DFT results

LDA gives VKN2 [Fd-3m] a theoretical Eg (direct) of 0.583 eV.
r2SCAN predicts that beta-Li3N [P63/mmc] has a theoretical Eg (direct) of 2.657 eV.
HSE06 predicts that Si6CSn4Ge [P1] (-0.5% biaxial strain in the (010) plane) has a theoretical Eg (direct) of 0.351 eV.
HSE06 gives R-phase FeBiO3 ((11-20) in-plane biaxial strain of -2%) a theoretical Eg (direct) of 3.447 eV, a largest on-site spin moment of 4.056 Bohr magnetons, an elastic strain energy of 5.629 meV atom⁻¹ and a mean biaxial stress (tension positive) of -3.644 GPa. In the lab, unstrained FeBiO3 (rhombohedrally distorted perovskite, R3c) shows an ordered moment of 4.11 μB (single crystal, for Fe).
r2SCAN gives Si [C2/m] ((010) in-plane biaxial strain of +1.2%) a theoretical Eg (direct) of 0.951 eV. When unstrained Si (Fd-3m) is measured, the smallest direct gap is 3.4 eV (298 K, at Γ).
rVV10 gives CO2 [P4_2/mnm] a theoretical Eg (direct) of 6.696 eV.
r2SCANh predicts that PbGe2SSe2 [Imm2] has a theoretical Eg (direct) of 0.859 eV and a median of the energy distribution of optical transitions of 3.259 eV.
GW (G0W0 from PBE) gives In2SeS [P-3m1] a theoretical Eg (direct) of 1.330 eV.
HSE06 predicts that Ag2GeSSe2 [Cmc2_1] (under biaxial strain of +2.4% in the (001) plane, other dimensions fixed) has a theoretical Eg (direct) of 1.385 eV, an elastic strain energy of 8.914 meV atom⁻¹ and a mean biaxial stress (tension positive) of 2.201 GPa.
mBJ gives Pb2YNbO6 [C2/m] (on the lattice of Pb2LaNbO6) a theoretical Eg (direct) of 3.463 eV.
revPBE0 predicts that YGaBr6 [Fm-3m] has a theoretical Eg (direct) of 2.660 eV.
evGW0@r2SCAN gives Ge4Zn2O4Br3Cl [P1] (at 2 GPa) a theoretical Eg (direct) of 3.557 eV.
GW (G0W0 from r2SCAN) predicts that a sheet of PbFBr (on the lattice of PbFI) has a theoretical Eg (direct) of 5.519 eV.
GW (G0W0 from r2SCAN) predicts that ZnSnSe2 [P6_3mc] has a theoretical Eg (direct) of 1.345 eV.
HSE06+D3 gives C2H7N3O2 [P-1] a theoretical Eg (direct) of 5.226 eV and a harmonic mean of the directional hole effective masses of 3.560 m_e.
GLLB-SC gives Ba3ZnAs2O [P4/mmm] a theoretical Eg (direct) of 1.736 eV.
HSE06 gives Ba2ScAgO4 [P4/mmm] a theoretical Eg (direct) of 3.361 eV, an isotropic shear modulus μ (Hill approximation) of 35.97 GPa, a VRH-averaged elastic modulus E of 95.10 GPa, an elastic constant C11 of 169.9 GPa, an elastic constant C12 of 48.91 GPa and an elastic constant C13 of 44.88 GPa.
r2SCAN gives K2BaSnI6 [R3] a theoretical Eg (direct) of 3.262 eV.
HSE06 predicts that AuLi3Te2 [I4_132] has a theoretical Eg (direct) of 2.333 eV.
DD-RSH-CAM gives C4H5NO4Se [P-1] (keeping the C4H5NO4S lattice) a theoretical Eg (direct) of 5.793 eV.
HSE06 gives γ-TaNO ((100) in-plane biaxial strain of +1.6%) a theoretical Eg (direct) of 3.504 eV, an elastic strain energy of 7.877 meV atom⁻¹ and a mean biaxial stress (tension positive) of 6.056 GPa. When unstrained TaNO (C2/m) is measured, the smallest direct gap is 2.59 eV (powder, optical).
HSE12s gives InFeO4 [I4_1md] (keeping the FeAlO4 lattice) a theoretical Eg (direct) of 1.747 eV and a largest on-site spin moment of 2.652 Bohr magnetons.
HSE06+D3 gives C2H5F6N2Bi [P2_1/c] (keeping the C2H5F6N2Sb lattice) a theoretical Eg (direct) of 4.663 eV.
SCAN+rVV10 gives CsGeS3 [P-1] a theoretical Eg (direct) of 1.902 eV.
revM06 predicts that ZnCdCs4Ge2 [C2/m] has a theoretical Eg (direct) of 1.914 eV.
ωB97X gives CdRbSbCl6 [P312] ((0001) in-plane biaxial strain of +1.2%) a theoretical Eg (direct) of 8.771 eV.
HSE06 gives AuBiTe [C2/c] a theoretical Eg (direct) of 0.901 eV.
LC-ωPBE gives CdBe2S3 [Cc] a theoretical Eg (direct) of 8.972 eV and a median of the energy distribution of optical transitions of 13.12 eV.
WC gives FrCs2Ag3Sb2 [R-3m] a theoretical Eg (direct) of 1.323 eV.
GW (G0W0 from PBEsol) predicts that Al2Sr2O5 [Immm] has a theoretical Eg (direct) of 4.335 eV.
HSE06+D3 predicts that PdZrHfS6 [P1] ((010) in-plane biaxial strain of -1%) has a theoretical Eg (direct) of 1.597 eV, an elastic strain energy of 2.406 meV atom⁻¹ and a mean biaxial stress (tension positive) of -1.788 GPa.
HSE06+D3 gives Ga5In3Se5S3 [P3m1] (pressure: 2 GPa) a theoretical Eg (direct) of 1.666 eV.